First-principles data

Calculations on β-CdTeO$_{3}$ in Pnma (geometry optimized with r2SCAN) with r²SCAN0 yield a calculated band gap of 4.82 eV. In the lab, CdTeO3 (phase not stated) shows a band gap of 3.9 eV (direct).

Calculations on Ba3ZnSb2O9 in P63/mmc with r²SCANh yield a ΔH$_{f}$ of -2.33 eV/atom.

With AM05, we obtain for wolframite InNbO$_{4}$ an incompressibility of 171 GPa. In experiments on it, the bulk modulus is 179 GPa (powder, synchrotron X-ray diffraction under pressure).

Calculations on Zr5Sn3 in P63/mcm with optB88-vdW yield a ΔH$_{f}$ of -0.55 eV/atom. In the lab, it shows a formation enthalpy of -570 kJ/mol, or -0.738 eV per atom.

With DFT (LDA), we obtain for C15 ZrMo$_{2}$ a cell volume per atom of 17.5 Å³ per atom. As measured, it has a volume of 17.92 Å³/atom (diffraction).

With DD-RSH-CAM with spin-orbit coupling, we obtain for Tl$_{2}$Hg$_{3}$Se$_{4}$ in C2/c (r2SCAN+rVV10 optimized structure) a calculated band gap of 1.82 eV. When Tl2Hg3Se4 (C2/c) is measured, the optical gap is 1.57 eV (at an unstated temperature).

Calculations on BaCu$_{2}$GeS$_{4}$ in P3$_{1}$21 with PBE0 yield a calculated direct band gap of 3.17 eV. Measurements on BaCu2GeS4 (P3121) find a band gap of 2.47 eV (powder).

Calculations on CuAs2O4 in P42/mbc with r²SCAN+D4 yield a cell length a of 8.581 Å and a lattice parameter c of 5.530 Å. Experiment gives CuAs2O4 (P42/mbc) a = 8.57 Å (trippkeite, X-ray powder diffraction).

With r²SCAN+rVV10, we obtain for CsCl-type TiCo a magnetic moment of 0.45 Bohr magnetons per atom.

With B3LYP, we obtain for sphalerite (ZnS) an elastic stiffness c33 of 97.6 GPa, an elastic stiffness c44 of 47.8 GPa and an elastic stiffness c66 of 47.8 GPa. In experiments on it, the C44 is 46.2 GPa (cubic ZnS structure).

With rev-vdW-DF2, we obtain for honeycomb Na$_{2}$IrO$_{3}$ a cell volume per atom of 11.4 Å³ per atom.

With PBE+D3, we obtain for ZrCl$_{4}$ in P2/c a cell volume per atom of 27.8 Å³ per atom. Measurements on ZrCl4 (P2/c) find a volume of 27.82 Å³/atom (diffraction).